Computed values

Formula; Symmetry; System; Method; Result; measured
ScInN2; R-3m, #166; -; GGA-PBE; calculated Eg^dir 1.533 eV; -
gray tin (Sn); -; pressurized to 2 GPa; GGA-PBE; DOS within ~0.2 eV of EF 0.063 states/eV per atom; -
nitratine (NaNO3); R-3c; at 5 GPa; MACE-MPA-0 (machine-learned potential); average volume per atom 11.6 Å3/atom; NaNO3 (R-3c) at ambient pressure: volume = 12.28 Å³/atom (diffraction)
cubic ZnSe; -; biaxial ε∥ = -1%, (111) plane; GGA-PBE; "strain energy 1.836 meV/atom; average in-plane stress (tensile positive) -1.270 GPa"; -
Ga2AlP3; I-4m2, #119; -; r²SCAN+D3(BJ); calculated Eg^dir 2.069 eV; -
SnGeO4; Cmmm, #65; -; PBEsol on HSE06 bands+SOC; isotropically averaged electron mobility μe at 300 K 384.9 cm²/(V s); -
TaAu; Pm-3m, #221; -; PW91; "DOS within ~0.4 eV of EF 1.159 states/eV per atom; ΔE_mix vs. Im-3m Ta and Im-3m Au 226.7 meV/atom"; -
GaBPSb; P3m1, #156; uniaxial [0001] strain of -3%; GGA-PBE; "strain energy 12.69 meV/atom; uniaxial stress σ (positive in tension) -6.931 GPa"; -